{"compound": "ZrPt₂NiGe₄", "space_group": "Pm, monoclinic", "method": "DFT (PBE)", "near-Fermi-level density of states (DOS, window half-width ≈ 0.2 eV) [states/eV per atom]": 0.504}
{"compound": "WSSe", "system": "2D slab, strained -1.2% along both in-plane axes", "method": "PET-OMAD-S (machine-learned potential)", "remark": "without LO-TO splitting", "top zone-centre optical mode [cm-1]": 421}
{"compound": "ordered Cu₂Sb₀.₂₅As₀.₇₅", "space_group": "Amm2, orthorhombic", "system": "(010) biaxial strain, ε = -1%", "method": "DFT (PBEsol)", "near-Fermi-level density of states (DOS, window half-width ≈ 0.4 eV) [states/eV per atom]": 0.308}
{"compound": "wurtzite CdS", "space_group": "P63mc", "system": "+1.6% biaxial strain in the (0001) plane", "method": "DFT (PBE)", "remark": "doubtful", "average electronic part of the relative permittivity": 6.161, "directionally averaged long-wavelength refractive index": 2.482, "experimental value": "unstrained CdS (P63mc): electronic permittivity 5.23, refractive index 2.5 (visible spectrum)"}
{"compound": "SrNbPS₆", "space_group": "P312, trigonal", "method": "DFT-LDA", "density [g/cc]": 3.373, "average distance from each atom to its closest neighbor [angstrom]": 2.331, "lattice parameter along the a axis [angstrom]": 6.136, "cell parameter along the c axis [angstrom]": 6.098, "mean P-site bond distance (CN = 6) [angstrom]": 2.234}
{"compound": "ordered Mg₀.₅Cd₀.₂₅Zn₀.₂₅O", "space_group": "P3m1, trigonal", "system": "P = 3 GPa", "method": "PBE+U", "lowest zone-center optical phonon frequency (negative if imaginary) [cm-1]": 53.24}
{"compound": "Mg₂TiO₄", "space_group": "Fd3̄m, cubic", "system": "in the Mg₂SiO₄ lattice", "method": "PBEsol+D3(BJ)", "total (electronic + ionic) dielectric constant": 8, "experimental value": "unstrained Mg2TiO4 (Fd-3m): static permittivity 14 (ceramic, approximate)"}
{"compound": "ordered GeS₀.₂Te₀.₈", "space_group": "Cm, monoclinic", "method": "GLLB-SC", "theoretical energy gap [eV]": 0.9}
{"compound": "LaScO3", "space_group": "P3m1", "method": "DFT (PBE)", "hole effective mass (harmonic mean over directions) [m₀]": 1.929}
{"compound": "Sn₂Zn₅S₆Se", "space_group": "R3m, rhombohedral", "method": "SevenNet-l3i5 (machine-learned potential)", "formation energy [eV per atom]": -0.6}
{"compound": "BaPbZr₂O₆", "space_group": "P4/mmm, tetragonal", "system": "(001) biaxial strain, ε = -1%", "method": "LAK", "remark": "doubtful", "hole effective mass (harmonic mean over directions) [m₀]": 1.553}
{"compound": "MgNiF₄", "space_group": "Cmmm, orthorhombic", "method": "DFT (PBEsol)", "CBM effective mass [m₀]": 2.08}
{"compound": "ordered SnZr₀.₅Ti₀.₅O₃", "space_group": "P4mm, tetragonal", "method": "SevenNet-l3i5 (machine-learned potential)", "ΔE relative to Pmm2 [meV per atom]": -5.89}
{"compound": "AgH₄AsO₄", "space_group": "P2/m, monoclinic", "method": "PBE+D3(BJ)", "lattice parameter along the a axis [angstrom]": 4.488, "lattice parameter b [angstrom]": 3.403, "cell parameter along the c axis [angstrom]": 6.525, "density [g/cc]": 4.180, "average distance from each atom to its closest neighbor [angstrom]": 1.242, "lattice parameter β (conventional cell) [°]": 90.17}
{"compound": "Fe₇Pt₄Ni₃", "space_group": "Pm, monoclinic", "method": "TPSS", "remark": "doubtful: it includes the strain energy of another functional's geometry", "formation energy [eV per atom]": -0.1}
{"compound": "Cu3Se2", "space_group": "P-421m", "system": "+0.75% biaxial strain in the (001) plane", "method": "PET-OMat-S (machine-learned potential)", "mean atomic volume [Å³ per atom]": 18, "experimental value": "unstrained Cu3Se2 (P-421m): volume 17.54 Å³/atom (diffraction)"}